Calculated properties

* TiRuPtZn (space group I-4m2), at the lattice parameters of TiCoPtZn: HSE06 electronic DOS in a window of about ±0.4 eV centered on the Fermi energy 0.094 states/eV per atom
* TaGe2 (space group Pnma): PBEsol electronic DOS in a window of about ±0.4 eV centered on the Fermi energy 0.468 states/eV per atom, modulus of rigidity (Hill average) 101.1 GPa, polycrystalline Young's modulus (Hill) 249.6 GPa, Poisson's ratio (Hill) 0.234, longitudinal wave velocity of the polycrystalline aggregate 5.172 km s⁻¹, polycrystalline transverse sound velocity 3.048 km s⁻¹
* NbS2 (space group P63/mmc), ε_[11-20] = -3%, uniaxial: rev-vdW-DF2 electronic DOS in a window of about ±0.4 eV centered on the Fermi energy 0.572 states/eV per atom
* Hf3Bi2Sb (space group Cmcm): PBEsol electronic DOS in a window of about ±0.4 eV centered on the Fermi energy 0.497 states/eV per atom, modulus of rigidity (Hill average) 60.23 GPa, polycrystalline Young's modulus (Hill) 151.3 GPa, Poisson's ratio (Hill) 0.256, longitudinal wave velocity of the polycrystalline aggregate 3.796 km s⁻¹, polycrystalline transverse sound velocity 2.173 km s⁻¹
* Sc3Hf2ZrRu3Ir3 (space group Imm2), biaxial ε∥ = -0.75%, (010) plane: HSE06 electronic DOS in a window of about ±0.4 eV centered on the Fermi energy 0.173 states/eV per atom
* VAu4 (space group C2/m), biaxial ε∥ = +1%, (100) plane: HSE06 electronic DOS in a window of about ±0.4 eV centered on the Fermi energy 0.231 states/eV per atom, maximum local spin moment 2.565 μB, elastic strain energy 1.393 meV atom⁻¹, mean in-plane stress σ∥ (positive = tensile) 1.398 GPa; vs experiment: unstrained VAu4 (I4/m): ordered moment = 1 μB (for V, pulsed-field magnetization)
* Au3Ag2Zn (space group Cmmm), ε_[100] = -1%, uniaxial: PBEsol electronic DOS in a window of about ±0.4 eV centered on the Fermi energy 0.275 states/eV per atom, elastic strain energy 0.171 meV atom⁻¹, σ_uniaxial (tensile > 0) -0.412 GPa
* Sn2S2TeSe (space group Pmc21): rev-vdW-DF2 electronic DOS in a window of about ±0.4 eV centered on the Fermi energy 0.212 states/eV per atom